{"formula": "Hf2TiMoSi8", "sg": "P2", "xc": "AM05", "density of states within about 0.4 eV of the Fermi energy [states/eV per atom]": 0.310}
{"formula": "PdPb4", "sg": "Ccce", "xc": "DFT (PBE)", "density of states within about 0.4 eV of the Fermi energy [states/eV per atom]": 0.495}
{"formula": "ThCu2", "sg": "P6/mmm", "xc": "WC", "density of states within about 0.4 eV of the Fermi energy [states/eV per atom]": 0.752}
{"formula": "Hf2S2TeSe", "sg": "P3m1", "case": "neutral S vacancy (site 4 of 4), 36-atom cell", "xc": "optB88-vdW", "remark": "doubtful", "density of states within about 0.4 eV of the Fermi energy [states/eV per atom]": 0.302}
{"formula": "ZrOs2", "sg": "P6_3/mmc", "xc": "vdW-DF2", "density of states within about 0.4 eV of the Fermi energy [states/eV per atom]": 0.916}
{"formula": "ZrTi3Si8", "sg": "Cm", "case": "Zr_Ti^0 center (site 1 of 2), calculated in a cell of 24 atoms", "xc": "r2SCAN meta-GGA", "density of states within about 0.4 eV of the Fermi energy [states/eV per atom]": 0.243}
{"formula": "Pt3NiSi4", "sg": "P2_1/m", "case": "Cu_Si center (next to 1 Ni, 5 Pt and 2 Si), 12.5% Cu substitution", "xc": "DFT (PBEsol)", "density of states within about 0.4 eV of the Fermi energy [states/eV per atom]": 0.269}
{"formula": "elemental silver (Ag)", "sg": "Fm-3m", "xc": "DFT (PBE)", "remark": "doubtful", "density of states within about 0.4 eV of the Fermi energy [states/eV per atom]": 0.301}
{"formula": "Sn", "sg": "P63/mmc", "case": "P substituting for Sn (site 1 of 2), 12.5% P", "xc": "AM05", "remark": "doubtful", "density of states within about 0.4 eV of the Fermi energy [states/eV per atom]": 0.207}
{"formula": "PdPtGeSi", "sg": "Pm", "xc": "DFT (PBE)", "density of states within about 0.4 eV of the Fermi energy [states/eV per atom]": 0.287, "E_mix (ref. Pt2GeSi and Pd2GeSi, both Pmc21) [meV atom⁻¹]": -10.88}
{"formula": "Ti3Cr2MoN6", "sg": "P-6", "xc": "DFT (PBEsol)", "remark": "doubtful", "density of states within about 0.4 eV of the Fermi energy [states/eV per atom]": 0.367, "spin polarization P close to the Fermi level [%]": 16.39}
{"formula": "NbWS2Te2", "sg": "P-6m2", "case": "V_W^0 center, calculated in a cell of 24 atoms", "xc": "rev-vdW-DF2", "density of states within about 0.4 eV of the Fermi energy [states/eV per atom]": 0.575}
{"formula": "HfGa2-type TiAl2", "xc": "TPSS", "density of states within about 0.4 eV of the Fermi energy [states/eV per atom]": 0.446}
{"formula": "Cr3Fe3Ir2", "sg": "P-6m2", "case": "Mn substituting for Fe, 1 in 9", "xc": "r2SCAN+SOC", "remark": "doubtful", "density of states within about 0.4 eV of the Fermi energy [states/eV per atom]": 0.967}
{"formula": "manganese aluminum boride MAB phase", "xc": "r2SCAN meta-GGA", "density of states within about 0.4 eV of the Fermi energy [states/eV per atom]": 0.400, "spin polarization P close to the Fermi level [%]": 43.07, "largest on-site spin moment [μB]": 0.533, "measured": "ordered moment 0.71 μB (for Mn, at 1.6 K, by neutron diffraction)"}
{"formula": "PdNiSi", "sg": "P31m", "case": "neutral Pd-on-Ni antisite, 27-atom cell", "xc": "r2SCAN meta-GGA", "density of states within about 0.4 eV of the Fermi energy [states/eV per atom]": 0.233}
{"formula": "Co2AlFe", "sg": "P4/mmm", "xc": "DFT (PBE)", "remark": "doubtful: the average over energy may be far from the value at the Fermi level itself, and can even change the other way", "density of states within about 0.4 eV of the Fermi energy [states/eV per atom]": 0.500, "spin polarization P close to the Fermi level [%]": -0.74}
{"formula": "Ir2PtNiSi4", "sg": "Pm", "xc": "r2SCAN meta-GGA", "density of states within about 0.4 eV of the Fermi energy [states/eV per atom]": 0.200}
{"formula": "HfTiGe2Si2", "sg": "F222", "case": "Sc_Hf center, 12.5% Sc substitution", "xc": "DFT (PBEsol)", "density of states within about 0.4 eV of the Fermi energy [states/eV per atom]": 0.350}
{"formula": "Cs2GeCS", "sg": "P-6m2", "xc": "PBE+D3", "density of states within about 0.4 eV of the Fermi energy [states/eV per atom]": 0.502}
{"formula": "Hf4NbC5", "sg": "I4/mmm", "case": "O_C center (next to 5 Hf and 1 Nb), 10% O substitution", "xc": "DFT (PBEsol)", "density of states within about 0.4 eV of the Fermi energy [states/eV per atom]": 0.224}
{"formula": "delafossite PdCrO2", "xc": "SCAN", "remark": "not the ground state", "density of states within about 0.4 eV of the Fermi energy [states/eV per atom]": 0.167, "spin polarization P close to the Fermi level [%]": -8.26, "largest on-site spin moment [μB]": 2.834, "measured": "ordered moment 2.2 μB (for Cr, at 2 K, by neutron diffraction, on a single crystal)"}
{"formula": "Cu3SSe2", "sg": "Cmcm", "xc": "DFT (PBEsol)", "density of states within about 0.4 eV of the Fermi energy [states/eV per atom]": 0.366}
{"formula": "half-Heusler NiMnSb", "case": "Ge_Sb center, 25% Ge substitution", "xc": "DFT-LDA", "density of states within about 0.4 eV of the Fermi energy [states/eV per atom]": 0.314, "spin polarization P close to the Fermi level [%]": 68.35, "M_tot per cell [μB]": 15, "largest on-site spin moment [μB]": 3.853}
{"formula": "Si3C", "sg": "R-3m", "xc": "DFT-LDA", "density of states within about 0.4 eV of the Fermi energy [states/eV per atom]": 0.214}
{"formula": "Ta3VZr4C4N4", "sg": "P3m1", "case": "Mo substituting for Ta, 1 in 6", "xc": "DFT (PBEsol)", "density of states within about 0.4 eV of the Fermi energy [states/eV per atom]": 0.604}
{"formula": "Sn2S2SeTe", "sg": "P3m1", "case": "V_Sn^0 center (next to 3 S and 3 Se), calculated in a cell of 24 atoms", "xc": "r2SCAN+D3(BJ)", "remark": "doubtful", "density of states within about 0.4 eV of the Fermi energy [states/eV per atom]": 0.198}
{"formula": "Ta2NbWAl12", "sg": "Pmmm", "case": "V_Al^0 center (site 6 of 6), calculated in a cell of 32 atoms", "xc": "r2SCAN meta-GGA", "density of states within about 0.4 eV of the Fermi energy [states/eV per atom]": 0.210}
{"formula": "NbWAl6", "sg": "P4/mmm", "xc": "r2SCAN meta-GGA", "density of states within about 0.4 eV of the Fermi energy [states/eV per atom]": 0.401}
{"formula": "TiIrO4", "sg": "Cmmm", "case": "V_O^0 center (next to 1 Ir and 2 Ti), calculated in a cell of 24 atoms", "xc": "r2SCAN meta-GGA", "density of states within about 0.4 eV of the Fermi energy [states/eV per atom]": 0.409}
{"formula": "Pt3In7", "sg": "Im-3m", "case": "Hg_In center (4-fold site), 7.14% Hg substitution", "xc": "DFT (PBE)", "density of states within about 0.4 eV of the Fermi energy [states/eV per atom]": 0.301}
{"formula": "Mg3Cu2As2Te", "sg": "P4/mmm", "case": "Br substituting for Te, 1 in 4", "xc": "DFT (PBEsol)", "density of states within about 0.4 eV of the Fermi energy [states/eV per atom]": 0.292}